Computed values

Pt4GeSi3 (space group R3m) | revPBE (remark: doubtful: it includes the strain energy of another functional's geometry) | ΔHf: -0.46 eV atom⁻¹
SnGe (space group #3) | DFT-PBEsol | ΔHf: 0.09 eV atom⁻¹
elpasolite Cs2LiLaBr6 | DFT (r2SCAN) (remark: without LO-TO splitting) | top zone-centre optical mode: 205 cm-1
Pb9Si (space group #160) | DFT-PBEsol | ΔHf: 0.37 eV atom⁻¹
chalcopyrite CuGaSe2, (001) plane strained biaxially by +1.6% | DFT-PBEsol (remark: doubtful: the gap is so narrow that the bands may be crossed or inverted) | calculated energy band gap: 0.06 eV [experimental value: unstrained CuGaSe2 (chalcopyrite, I-42d): band gap 1.71 eV]
Na4MgTe2Cl2 (space group #139), -1.5% axial strain in the [110] direction | DFT-PBE | ⟨ε⊥⟩: 0.478 %
SnPbGe2Se4 (space group Pm), +2.25% biaxial strain in the (001) plane, other dimensions held | DFT (LDA) (remark: doubtful) | average electron effective mass: 0.39 m0
CdZnO2 (space group R3m) | PET-MAD-S 1.6 (machine-learned potential) (remark: without LO-TO splitting) | top zone-centre optical mode: 550 cm-1
GaAl4As4Sb (space group #160) | CHGNet 0.3.0 (machine-learned potential) | mean atomic volume: 24.7 Å^3/atom
TiSiO4 (space group Cmmm), on the lattice of SnSiO4 | MACE-MPA-0 (machine-learned potential) | lowest optical-branch frequency at the BZ center (negative for an imaginary mode): -65.88 cm-1
θ-CuGa2 (space group P4/mmm), +1.5% biaxial strain in the (001) plane | DFT (LDA) (remark: without LO-TO splitting) | top zone-centre optical mode: 252 cm-1
Pb3SeTe2 (space group #164) | DFT-PBEsol | mean atomic volume: 31.7 Å^3/atom
PbSiGe2 (space group #115), +1% axial strain in the [110] direction | DFT-PBEsol | mean atomic volume: 26.0 Å^3/atom
In2GaAs3 (space group #119), keeping the In2GaP3 lattice | DFT-PBE | calculated energy band gap: 0.22 eV
Ag6Ti2CrF18 (space group #164) | PBE+U | ΔHf: -2.45 eV atom⁻¹
α-Fe | DFT (LDA) | mean atomic volume: 10.4 Å^3/atom [experimental value: volume 11.73 Å³/atom (diffraction)]